DFT results

trigonal cesium palladium carbide (Cs2PdC2) (space group P-3m1, trigonal) / r²SCAN+rVV10 / crystallographic density D_x: 4.59 g/cm³ / E_compound − E_competing phases: -7 meV per atom / cohesive energy (E_coh): 4.33 eV/atom
rhombohedral zinc tin chloride (ZnSn2Cl6) (space group R3, rhombohedral) / DFT-HSE06 / calculated E_gap: 4.56 eV
VBr3 (space group P-31m) / r²SCAN+rVV10 / magnetization M: 0.00 Bohr magnetons per atom
orthorhombic sodium calcium sulfide (Na2CaS2) (space group Pbcn, orthorhombic) / DFT-r2SCAN / magnetization M: 0.00 Bohr magnetons per atom
tetragonal magnesium titanium oxide (MgTi2O4) (space group I41/a, tetragonal) / r²SCAN+U / crystallographic density D_x: 3.89 g/cm³ / E_compound − E_competing phases: -23 meV per atom; vs expt.: MgTi2O4 (spinel, Fd-3m): density 4.05 g/cm³ (pycnometry)
monoclinic manganese iron vanadium oxide (MnFeVO6) (space group P21, monoclinic) / r²SCAN+U / volume per atom: 9.8 Å3/atom
ScNiSi2 (space group Immm) / DFT-r2SCAN / bulk modulus B: 136 GPa
cristobalite-type boron arsenate / DFT-r2SCAN / volume per atom: 11.4 Å3/atom; vs expt.: volume 11.26 Å³/atom (diffraction)
rhombohedral Sr8Mn2As2O7 (space group R-3m, rhombohedral) / DFT-r2SCAN / ΔE_f: -2.34 eV/atom
monoclinic Cs2HgSnPo4 (space group C2, monoclinic) / r²SCAN+rVV10 / volume per atom: 43.6 Å3/atom
monoclinic strontium nickel rhodium oxide (Sr2NiRhO6) (space group P21/c, monoclinic) / DFT-r2SCAN / maximum atomic magnetic moment μ_max: 1.60 Bohr magnetons / saturation magnetic polarisation J_s: 0.00 T / energy of the lowest non-ferromagnetic order relative to the ferromagnetic state: -12 meV per magnetic atom
cubic tantalum vanadium carbide (TaV3C4) (space group Pm-3m, cubic) / DFT-r2SCAN / ΔE_f: -0.53 eV/atom
rhombohedral barium nickel rhodium oxide (Ba2NiRhO6) (space group R-3m, rhombohedral) / r²SCAN+U / crystallographic density D_x: 6.59 g/cm³ / E_compound − E_competing phases: 19 meV per atom
orthorhombic potassium lithium titanium fluoride (KLiTiF6) (space group Cmcm, orthorhombic) / r²SCAN+U / ΔE_f: -3.46 eV/atom
cubic intermetallic ScCu4Au (space group F-43m, cubic) / DFT-r2SCAN / volume per atom: 13.7 Å3/atom
Mg2OTe (space group Pna21) / DFT-PBE / ΔE_f: -1.66 eV/atom